DFT results

Within PET-OMat-S (machine-learned potential), monoclinic RuNiGeSi (P2_1/m, No. 11) (biaxial ε_∥ = +1.5%, (010) plane) is found to have an energy relative to the unstrained cell of 4.898 meV/atom and a mean in-plane stress, positive in tension of 3.917 GPa. rhombohedral bismuth indate (R32, No. 155) (+1.5% shear, axes [1-100] and [11-20]) was studied in GGA-PBEsol, where its mean distance to the nearest neighbour equals 2.221 Å, its shortest distance from Bi to its first shell of neighbours equals 2.288 Å and its longest distance from Bi to its first shell of neighbours equals 2.477 Å. Within GGA-PBEsol, Gd2SiWO8 (I-4) is found to have a formation energy of -3.04 eV/atom. Within GGA-PBE, monoclinic Zr2NiZnAl2 (C2/m, No. 12) (biaxial ε_∥ = -1%, (001) plane) is found to have a density of states within about 0.2 eV of the Fermi level of 0.700 states/eV per atom, an energy relative to the unstrained cell of 1.996 meV/atom and a mean in-plane stress, positive in tension of -2.111 GPa. orthorhombic ScTaGa2As2 (F222, No. 22) (biaxial ε_∥ = +1%, (100) plane) was studied in GGA-PBEsol, where its lattice constant a equals 5.055 Å, its lattice constant b equals 8.841 Å, its lattice constant c equals 9.055 Å, its density equals 8.456 g/cm³, its mean distance to the nearest neighbour equals 2.686 Å and its shortest distance from Ta to its first shell of neighbours equals 2.715 Å. Within WC, CdZnS2 (P63mc) is found to have an electron effective mass of 0.14 m_e. GeSi7C8 (R3m) was studied in SevenNet-0 (machine-learned potential), where its shear modulus (Hill average) equals 117.0 GPa, its Young's modulus (Hill average) equals 294.6 GPa, its elastic constant C11 equals 390.0 GPa, its elastic constant C12 equals 127.2 GPa, its elastic constant C13 equals 94.70 GPa and its elastic constant C33 equals 416.5 GPa. monoclinic CoNi3GeSi3 (Pm, No. 6) (at a pressure of 6 GPa) was studied in PW91, where its density of states within about 0.2 eV of the Fermi level equals 0.262 states/eV per atom. rhombohedral magnesium silicon nitride (R3m, No. 160) (biaxial ε_∥ = +3%, (0001) plane) was studied in GW (G0W0 from PBEsol), where its computed smallest direct gap equals 2.607 eV. In experiments on MgSiN2 (Pna21), the smallest direct gap is 6.35 eV (film, optical transmittance). Within r²SCAN, Sc5GaN6 (C2/m) (on the lattice of Sc5InN6) is found to have a computed smallest direct gap of 1.181 eV. alpha-titanium (P6_3/mmc, No. 194) (biaxial ε_∥ = +1%, (0001) plane) was studied in GGA-PBE, where its lattice constant a equals 2.963 Å, its lattice constant c equals 4.601 Å, its density equals 4.543 g/cm³, its mean distance to the nearest neighbour equals 2.867 Å, its shortest distance from Ti to its first shell of neighbours equals 2.867 Å and its longest distance from Ti to its first shell of neighbours equals 2.963 Å. In the lab, unstrained Ti (hex, P63/mmc) shows a density of 4.51 g/cm³. In the lab, unstrained Ti (α, hexagonal, P63/mmc) shows a = 2.95 Å. Within GGA-PBEsol, cubic gallium bismuthide (F-43m, No. 216) (same cell size and shape as GaSb) is found to have a shear modulus (Hill average) of 21.98 GPa, a Young's modulus (Hill average) of 59.45 GPa, an elastic constant C11 of 85.94 GPa, an elastic constant C12 of 57.74 GPa, an elastic constant C44 of 29.60 GPa and a Poisson's ratio (Hill average) of 0.352. Within rev-vdW-DF2, SiO2 (Cc) (-2.4% uniaxial strain along [010]) is found to have an energy relative to the unstrained cell of 1.662 meV/atom and a uniaxial stress, positive in tension of -1.570 GPa. Within r²SCAN, a 2D sheet of copper iodide is found to have an electron affinity of 2.34 eV. Within GGA-PBEsol, orthorhombic La3FeAl2O9 (Cmmm, No. 65) (under biaxial strain of +4.5% in the (001) plane, other dimensions fixed) is found to have a density of states within about 0.4 eV of the Fermi level of 0.158 states/eV per atom, a spin polarisation near the Fermi level of -65.78 %, a largest spin moment on one atom of 3.385 μB and a mean in-plane stress, positive in tension of 13.22 GPa. monoclinic Ti2Sn2S5Se3 (Pm, No. 6) was studied in rev-vdW-DF2, where its density of states within about 0.4 eV of the Fermi level equals 0.302 states/eV per atom.